Computed values

PBE gives the (112̄0) surface of layered CoLiO₂ (7.1 Å thick layer) a calculated VBM–CBM gap of 0.00 eV.
rev-vdW-DF2 predicts that MnNiAl2 [P4/mmm] has a calculated VBM–CBM gap of 0.00 eV.
In the lab, bulk RbH (Fm-3m) shows a band gap of 4.91 eV (powder, optical transmission). PBE gives the (110) surface of rock-salt RbH [Fm-3m] (8.4 Å film) a calculated VBM–CBM gap of 2.43 eV.
In experiments on MoO3 (Pnma), the band gap is 3.2 eV (orthorhombic alpha-MoO3). PBE gives alpha-MoO<sub>3</sub> [Pnma, No. 62] a calculated VBM–CBM gap of 1.77 eV.
PW91 predicts that a (11-20)-oriented surface of CdPbSe<sub>2</sub> [R-3m, No. 166] (8.3 Å film) has a calculated VBM–CBM gap of 1.01 eV.
Experiment gives bulk PbO2 (β, P42/mnm) an optical gap of 1.7 eV. HSE06 predicts that a (100)-oriented surface of alpha-PbO<sub>2</sub> (10.1 Å film) has a calculated VBM–CBM gap of 0.97 eV.
LDA gives an isolated sheet of BiSbSe<sub>3</sub> [R3m, No. 160] (3 layers) a calculated VBM–CBM gap of 0.24 eV.
In the lab, bulk CdZnSe2 (alloy, F-43m) shows a band gap of 2.1 eV (experimental value quoted from Adachi's 2009 compilation). HSE06@PBE gives the (11-20) surface of CdZnSe2 [R3m] (8.3 Å film) a calculated VBM–CBM gap of 2.48 eV.
In the lab, HfSe2 (P-3m1) shows a band gap of 1.13 eV. PBE0@PBE predicts that 1T-HfSe<sub>2</sub> [P-3m1, No. 164] has a calculated VBM–CBM gap of 1.68 eV.
HSEsol predicts that a (11-20)-oriented surface of In<sub>2</sub>TlP<sub>3</sub> [P3m1, No. 156] (4.2 Å film) has a calculated VBM–CBM gap of 2.17 eV.
Experiment gives LiI (P63mc) an optical gap of 6.12 eV (film, exciton spectrum). HSE06 predicts that LiI [P6<sub>3</sub>mc, No. 186] has a calculated VBM–CBM gap of 5.36 eV.
LDA predicts that SnF4 [I4/mmm] has a calculated VBM–CBM gap of 3.23 eV.
Measurements on BiSI (Pnma) find a band gap of 1.59 eV. HSE06@PBE gives BiSI [Pnma, No. 62] a calculated VBM–CBM gap of 2.59 eV.
PBEsol gives a (110)-oriented surface of CaF2-type CoSi<sub>2</sub> (7.6 Å film) a calculated VBM–CBM gap of 0.00 eV.
PBE gives ordered Mg<sub>0.25</sub>Zn<sub>0.75</sub> [P6<sub>3</sub>/mmc, No. 194] a calculated VBM–CBM gap of 0.00 eV.
PBEsol predicts that a (100)-oriented surface of Hg<sub>3</sub>S<sub>2</sub>Se [I-4m2, No. 119] (6.3 Å film) has a calculated VBM–CBM gap of 0.70 eV.
GLLB-SC gives the (11-20) surface of Ge2STe [R3m] (10.0 Å film) a calculated VBM–CBM gap of 0.97 eV.
r²SCAN predicts that Na2LiAlF6 [Fm-3m] has a calculated VBM–CBM gap of 7.76 eV.
PBE+D3(BJ) predicts that an isolated sheet of WNbSe<sub>3</sub>S [Cm, No. 8] (1 layer) has a calculated VBM–CBM gap of 0.00 eV.
r²SCAN predicts that an isolated sheet of Janus PtSSe [P3m1, No. 156] (1 layer) has a calculated VBM–CBM gap of 1.73 eV.
Measurements on bulk InSb (sphalerite, F-43m) find a band gap of 0.17 eV (300 K, direct). PBE gives a (10-10)-oriented surface of wurtzite InSb (16.2 Å film) a calculated VBM–CBM gap of 0.29 eV.
HSE06@PBE predicts that an isolated sheet of HfSSe [C2/m, No. 12] (3 layers) has a calculated VBM–CBM gap of 1.43 eV.
HSE06@PBE gives a (010)-oriented surface of AlGaInAs<sub>3</sub> [Cm, No. 8] (4.1 Å film) a calculated VBM–CBM gap of 2.30 eV.
Experiment gives bulk ScN (rock salt, Fm-3m) a band gap of 1.2 eV (ARPES). HSE03 gives a (001)-oriented surface of rock-salt ScN [Fm-3m, No. 225] (20.3 Å film) a calculated VBM–CBM gap of 0.72 eV.
PBE0@PBE predicts that B1 KH has a calculated VBM–CBM gap of 5.26 eV.
PBEsol predicts that AuRbO [I4/mmm, No. 139] has a calculated VBM–CBM gap of 1.39 eV.
PBE gives an isolated sheet of W<sub>3</sub>S<sub>4</sub>Se<sub>2</sub> [Cm, No. 8] (2 layers) a calculated VBM–CBM gap of 1.08 eV.
PBE gives AuLiO [I4/mmm, No. 139] a calculated VBM–CBM gap of 1.00 eV.
PBE gives a (110)-oriented surface of chalcopyrite TlCuSe<sub>2</sub> (6.2 Å film) a calculated VBM–CBM gap of 0.28 eV.
Experimentally, SnO2 (rutile, P42/mnm) has a band gap of 3.8 eV (powder, UV-vis-NIR diffuse reflectance). HSE06@PBE gives anatase-type SnO<sub>2</sub> a calculated VBM–CBM gap of 3.25 eV.
Measurements on PdSeO3 (P21/m) find an optical gap of 2.71 eV (nanostructure, 2 layers, UV-vis absorption). GLLB-SC gives PdSeO<sub>3</sub> [P2<sub>1</sub>/m, No. 11] a calculated VBM–CBM gap of 2.20 eV.
As measured, bulk GaTlTe2 (I4/mcm) has a band gap of 0.84 eV (thermal gap from electrical transport). LAK gives a (101)-oriented surface of GaTlTe<sub>2</sub> [I4/mcm, No. 140] (7.9 Å film) a calculated VBM–CBM gap of 1.21 eV.